Compound & Space group & System & lab value & Functional & Volume [Å³/atom] \\
\hline
Ag$_{6}$AlIn$_{3}$ & No. 8 & - & - & PET-OMAD-S (machine-learned potential) & 18.4 \\
4H-Ag & No. 194 & under uniaxial strain of -1% in the [0001] direction & unstrained Ag (P63/mmc): volume = 18.04 Å³/atom (diffraction) & revTPSS & 16.6 \\